When GaIn$_{3}$N$_{4}$ (I$\bar{4}$2m) is calculated with MACE-MPA-0 (machine-learned potential), the bulk modulus K is 128 GPa. When Cu$_{2}$MnRb$_{2}$Te$_{4}$ (C2/m) is calculated with PET-OMat-S (machine-learned potential), the bulk modulus K is 22 GPa. When Y$_{6}$SbTe$_{3}$S$_{2}$ (C2/m) is calculated with PBEsol, the bulk modulus K is 74 GPa. When MoNbAs$_{2}$ (Pc) is calculated with r²SCAN, the bulk modulus K is 183 GPa. When Pt$_{2}$CoFe (Cm) is calculated with EAM (force field), the bulk modulus K is 222 GPa. We ran MACE-MPA-0 (machine-learned potential) on AlIn$_{2}$NAs$_{2}$ (I$\bar{4}$m2) and found that its bulk modulus K is 78 GPa. When Ni$_{4}$TiZrSi$_{12}$ (C2/m) is calculated with SevenNet-l3i5 (machine-learned potential) (remark: doubtful: it relaxed to a cell whose proportions differ from the given one's by over 8%), the bulk modulus K is 142 GPa. We ran PBEsol on Rb2NaYCl6 (Fm-3m) and found that its bulk modulus K is 21 GPa. When Ni$_{2}$Fe$_{2}$ZrHf$_{11}$ (Amm2) is calculated with PET-OMat-S (machine-learned potential), the bulk modulus K is 117 GPa. We ran PBEsol on AlAgNiTi$_{3}$ (I4/mmm) and found that its bulk modulus K is 124 GPa. We ran PBEsol on CrV$_{4}$ (R$\bar{3}$m) and found that its bulk modulus K is 212 GPa. When Ga$_{8}$Ag$_{6}$Pd$_{2}$SrBa$_{3}$ (Fmm2) is calculated with PET-MAD-S 1.6 (machine-learned potential), the bulk modulus K is 58 GPa. We ran PET-OMat-S (machine-learned potential) on Sc3Zn4Si2 (P-62m) and found that its bulk modulus K is 89 GPa. When InCuMgTe$_{3}$ (Cm) is calculated with PBEsol, the bulk modulus K is 45 GPa. We ran LDA on GaAlTe$_{5}$ (I$\bar{4}$) and found that its bulk modulus K is 27 GPa. When Sc2Pd2Ge (C2/c) is calculated with PBEsol, the bulk modulus K is 124 GPa. When zinc-blende AlN is calculated with AFQMC, the bulk modulus K is 209 GPa. In the lab, AlN (wurtzite, P63mc) shows a bulk modulus of 210 GPa (300 K). We ran SevenNet-l3i5 (machine-learned potential) on SnAu$_{6}$Ag$_{2}$ (Imm2) and found that its bulk modulus K is 103 GPa. We ran rVV10 on CdI2-type SiS$_{2}$ and found that its bulk modulus K is 46 GPa. We ran PBEsol on Cu$_{2}$NiMn (I4/mmm) and found that its bulk modulus K is 171 GPa. When Mg10Ag12CdPb (C2/m) is calculated with PET-OMat-S (machine-learned potential), the bulk modulus K is 60 GPa. We ran PBEsol on MnCaAsH (P4/nmm) and found that its bulk modulus K is 73 GPa. We ran PET-MAD-S 1.6 (machine-learned potential) on W2SiC (Pmm2) and found that its bulk modulus K is 268 GPa. When PtTi$_{2}$Si$_{2}$ (P4/mbm) is calculated with PET-MAD-S 1.6 (machine-learned potential), the bulk modulus K is 155 GPa. When ZnMgTe$_{2}$ (Pmn2$_{1}$) is calculated with PET-OMAD-S+D3(BJ) (machine-learned potential), the bulk modulus K is 45 GPa. We ran PBEsol on ZnMg$_{2}$HgTe$_{4}$ (Pmm2) and found that its bulk modulus K is 41 GPa. We ran PET-OMAD-S (machine-learned potential) on TiNb4Mo5 (P4/mmm) and found that its bulk modulus K is 191 GPa. When CoTeO$_{3}$ (Pnma) is calculated with MACE-MPA-0 (machine-learned potential) (remark: not the ground state), the bulk modulus K is 93 GPa. We ran MACE-MPA-0+D3(BJ) (machine-learned potential) on SnSrTeO$_{6}$ (P312) and found that its bulk modulus K is 89 GPa. When Al$_{5}$CuNi$_{2}$Ti$_{2}$ (P4/mbm) is calculated with MACE-MPA-0 (machine-learned potential), the bulk modulus K is 137 GPa. When BP (P42/mnm) is calculated with PBEsol, the bulk modulus K is 155 GPa. In the lab, BP (F-43m) shows a bulk modulus of 172 GPa. We ran PBEsol on TaTiSi (P4/nmm) and found that its bulk modulus K is 187 GPa.